Calculated properties

DFT-PBEsol gives a neutral Sc-on-Ga antisite (site 2 of 2) in InGa5Sc2N8 in P-42m (32-atom cell) a mean outward NN displacement Δr around the defect of 0.094 Å and a displacement d_max of the most displaced host atom of 0.094 Å.

In the lab, CdAl2S4 (I-4) shows a volume of 22.82 Å³/atom (diffraction). SevenNet-0 (machine-learned potential) predicts that CdAl2S4 in C2 has a cell volume per atom of 23 Å^3/atom.

DFT-PBEsol predicts that a (112̄0)-oriented film of PtNiAl₃ (~8 Å thick, outermost Al replaced by Ru) has an average DOS within approximately ±0.2 eV of the Fermi level of 0.801 states/eV per atom and a largest single-site spin moment (m_max) of 0.002 Bohr magnetons.

hybrid DFT (HSE06) predicts that the (112̄0) surface plane of InGaAlAs₃ in No. 156 (film 4.2 angstroms in thickness) has an electron affinity of 3.3 eV.

DFT-PBEsol predicts that Cl substituting for Se (6-fold site) in a sheet of Sb4Se3Te3 (1 in 6) (remark: doubtful) has a work function of 4.3 eV.

DFT (r2SCAN) gives ScTiH4 in R-3m an average DOS within approximately ±0.4 eV of the Fermi level of 0.286 states/eV per atom.

DFT-PBEsol predicts that a neutral S vacancy (site 2 of 5) in Cu₆SeS₅ in No. 156 (36-atom supercell) has an average DOS within approximately ±0.4 eV of the Fermi level of 0.375 states/eV per atom.

DFT-PBE predicts that Ca3Si5Ge in R3 has a cell volume per atom of 22 Å^3/atom.

DFT (r2SCAN) gives ScTi₃N₄ in No. 65 an average DOS within approximately ±0.4 eV of the Fermi level of 0.355 states/eV per atom.

DFT (LDA) predicts that WNb in Cmmm has an average DOS within approximately ±0.2 eV of the Fermi level of 0.626 states/eV per atom and an avg. Fermi velocity v_F of 7.523 10⁵ m/s.

PBE+D3(BJ) predicts that a neutral Se vacancy in 1T-PtSe2 in P-3m1 (27-atom cell, Pt-rich) has an energy of formation of 1.8 eV.

DFT (r2SCAN) predicts that Mo4S7Te in Pm has a theoretical max. energy gap near E_F of 0.692 eV and a theoretical occupied-unoccupied gap of 0.692 eV.

PET-OMat-S (machine-learned potential) predicts that CoNi₂Fe in No. 123 has an isotropic aggregate V_S of 3.238 km s⁻¹ and a θ_D from elastic constants of 483.5 K.

rev-vdW-DF2 gives Ge₂NBr in No. 31 a formation energy of -0.2 eV per atom.

PBE0 predicts that Sn substituting for Cr (site 1 of 2) in GeCr2SiTe6 in R3 (1 in 6) has a net spin magnetic moment per cell of 14 Bohr magnetons and a largest single-site spin moment (m_max) of 3.360 Bohr magnetons.

PBE+D3(BJ) gives Hf2ZrSe5Te in Cm (remark: doubtful) an average DOS within approximately ±0.2 eV of the Fermi level of 0.117 states/eV per atom.

PET-OMAD-S (machine-learned potential) predicts that MgCd₂SeTe₂ in No. 8 has a cell volume per atom of 32 Å^3/atom.

PET-OMAD-S (machine-learned potential) predicts that ReSSe in No. 164 (remark: doubtful: it includes the strain energy of another functional's geometry) has a formation energy of -0.2 eV per atom.

HSE06@PBE gives In₂GaP₃ in No. 156 a theoretical max. energy gap near E_F of 1.346 eV and a theoretical occupied-unoccupied gap of 1.346 eV.

DFT-PBEsol gives the (110) surface of thortveitite-type Cd2As2O7 in C2/m (5.5 Å film) an IP of 7.5 eV.

DFT-PBEsol gives the (112̄0) surface plane of CuAgInSn in No. 156 (film 4.3 angstroms in thickness) a surface energy per unit area of 0.8 J m⁻².

PET-OMat-S (machine-learned potential) predicts that neutral antisite As on the In sublattice in Pt₁₀In₂AsP in No. 47 (28-atom supercell, elemental reference states) has an energy of formation of 1.7 eV.

DFT-PBEsol predicts that the (010) surface of ZrTiO4 in Pc (14.9 Å film) has an IP of 7.2 eV.

DFT (r2SCAN) gives F incorporated on the O sublattice (site 2 of 4) in Na₂La₂Si₃O₁₀ in No. 139 (dopant: F, 10%) a unit-cell edge length a of 3.536 Å, a length of lattice vector c of 29.53 Å, a mean dopant–nearest-neighbour distance of 1.796 Å and a relative change in volume per atom of 1.012 %.

rVV10 gives a nanosheet of BN in No. 187 (2 ML) (remark: doubtful) an IP of 5.9 eV.

DFT-PBE gives Fe₂CoPd in No. 123 an average DOS within approximately ±0.2 eV of the Fermi level of 0.690 states/eV per atom, an avg. Fermi velocity v_F of 3.477 10⁵ m/s, a spin polarization around the Fermi energy of -58.29 %, a Voigt–Reuss–Hill shear modulus of 73.64 GPa, an E_Hill of 193.6 GPa and an elastic stiffness coefficient c11 of 274.9 GPa.

DFT-PBEsol gives the (100) surface of NiFe in C2/m (12.2 Å film) a work function of 5.0 eV.

PBE+D3(BJ) gives a nanosheet of ordered HfTe₁.₅S₁.₅ in No. 6 (1L) an average DOS within approximately ±0.2 eV of the Fermi level of 0.160 states/eV per atom.

DFT (LDA) gives the (112̄0) surface plane of ordered Cd₀.₅Zn₀.₅O in No. 160 (film 6.6 angstroms in thickness) an electron affinity of 5.2 eV.

DFT (r2SCAN) predicts that a (110)-oriented film of AlN (~11 Å thick, outermost Al replaced by B) has a theoretical band-gap energy of 1.7 eV.

SevenNet-l3i5 (machine-learned potential) predicts that SnGeSb₂Te₅ in No. 8 has a lowest zone-center optical phonon frequency (negative if imaginary) of -62.45 1/cm.

MACE-MPA-0 (machine-learned potential) gives B incorporated on the N sublattice (next to 1 Hf, 1 Ti and 4 Zr) in HfZr₂Ti₂N₅ in No. 8 (substituted fraction x = 1/15) a substitution energy E_sub of 1.8 eV.